Calculated properties

Formula, Space group, Case, Theory, Result, experiment
TiTaWAg, "P4mm, No. 99", -, optB88-vdW, density of states within about 0.2 eV of the Fermi level 1.016 states/eV per atom; mean Fermi velocity 3.261 10⁵ m/s, -
D019 Fe3Sn, -, +1.2% biaxial strain in the (0001) plane, r2SCAN, "density of states within about 0.2 eV of the Fermi level 0.551 states/eV per atom; spin polarisation near the Fermi level -34.32 %; largest spin moment on one atom 2.813 μB; energy relative to the unstrained cell 2.860 meV/atom; mean in-plane stress, positive in tension 2.463 GPa", "unstrained Fe3Sn (P63/mmc): ordered moment 2.27 μB (single crystal, for Fe, 2 K, SQUID saturation magnetisation per Fe)"
AgCuAl4, "P4/mmm, No. 123", -, WC, density of states within about 0.2 eV of the Fermi level 0.259 states/eV per atom, -
HfNb2MoC4, "P2/m, No. 10", -, r2SCAN, density of states within about 0.2 eV of the Fermi level 0.326 states/eV per atom, -
YTiPt4Al2, P-6m2, on the lattice of YScPt4Al2, WC, density of states within about 0.2 eV of the Fermi level 0.651 states/eV per atom, -
D019 MoCo3, P63/mmc, -, vdW-DF-C09, density of states within about 0.2 eV of the Fermi level 1.051 states/eV per atom; spin polarisation near the Fermi level 0.97 %; largest spin moment on one atom 0.151 μB, -
Pt2AgGa2, P-3m1, on the lattice of Pt2ZnGa2, rev-vdW-DF2, density of states within about 0.2 eV of the Fermi level 0.321 states/eV per atom, -
HfGaSi, "Imma, No. 74", -, WC, density of states within about 0.2 eV of the Fermi level 0.576 states/eV per atom, -
Hf3SSeTe4, P3m1, -, BEEF-vdW, density of states within about 0.2 eV of the Fermi level 0.198 states/eV per atom, -
TaMoAsP, "Imm2, No. 44", -, LDA, density of states within about 0.2 eV of the Fermi level 0.380 states/eV per atom; mean Fermi velocity 4.826 10⁵ m/s, -
YAlB, "Cmcm, No. 63", on the lattice of YAlC, HSE06, density of states within about 0.2 eV of the Fermi level 0.464 states/eV per atom, -
Y3CuSe6, P-1, -, BLYP, density of states within about 0.2 eV of the Fermi level 0.206 states/eV per atom, -